DFT results

HSE predicts that BaCoNiSb2 [I-4m2] (remark: doubtful: it relaxed to a cell whose proportions differ from the given one's by over 8%) has a magnetic moment per atom of 0.4 μ_B/atom.

HSE predicts that LaSc2Al3N6 [P3m1] (on the lattice of YSc2Al3N6) has a calculated band-gap energy of 0.0 eV.

r²SCAN predicts that La3MnSb [P4mm] has a ΔH_f of -0.4 eV/atom.

r2SCAN+D3(BJ)-ATM predicts that Sr3As2O8 [R-3m] has an average volume per atom of 14 Å^3/atom.

r2SCAN+D3(BJ) gives W3MoS4Te4 [P3m1] (-3% biaxial strain in the (0001) plane) (remark: without LO-TO splitting) an ω_max(Γ) of 435 cm^-1.

HISS predicts that FeOsRhGe [F-43m] has an average volume per atom of 13 Å^3/atom.

TPSSh predicts that InBr [Cmcm] has a calculated band-gap energy of 1.4 eV. Experimentally, it has a band gap of 2.13 eV (an indirect exciton gap, at 2 K, by wavelength-modulated absorption, on a single crystal).

PBEsol+DMFT predicts that hcp Rh [P63/mmc] (at 12 GPa) has a largest lasting magnetic moment of any d shell in the paramagnetic regime of 0.145 Bohr magnetons, a largest unscreened (instantaneous) d-shell local moment of 1.323 Bohr magnetons and a quasiparticle mass renormalisation of 1.229.

rev-vdW-DF2 predicts that Ti2GaN [R-3m] has a density of electronic states g(E) within roughly 0.2 eV on either side of the Fermi level of 0.440 states/eV per atom and a mean magnitude of the group velocity on the Fermi surface of 3.137 10⁵ m/s.

r²SCAN gives orthorhombic FeSe2 (+3% biaxial strain in the (010) plane, other dimensions held) an average nearest-neighbor distance ⟨d_NN⟩ of 2.382 Å, a minimum distance from Se to its nearest neighbors of 2.382 Å and a longest Se bond length in the first coordination shell of 2.583 Å.

HSE gives In3Ga2AlN6 [Pmm2] a calculated direct band gap of 1.629 eV.

BEEF-vdW predicts that Pt5Au [P4/mmm] (remark: without LO-TO splitting) has an ω_max(Γ) of 169 cm^-1.

PET-OMAD-S (machine-learned potential) gives CaHfN2 [R-3m] (remark: without LO-TO splitting) an ω_max(Γ) of 624 cm^-1.

B1WC gives NiAs-type MgO [P63/mmc] a calculated band-gap energy of 4.5 eV. In experiments on MgO (rock-salt, Fm-3m), the band gap is 7.8 eV (approximate).

rVV10 predicts that YSc3Ga2N6 [P2/m] has a hole effective mass m_h* harmonically averaged over directions of 0.279 mₑ.

GGA-PBEsol predicts that TiMoSiC3 [P3m1] (remark: without LO-TO splitting) has an ω_max(Γ) of 770 cm^-1.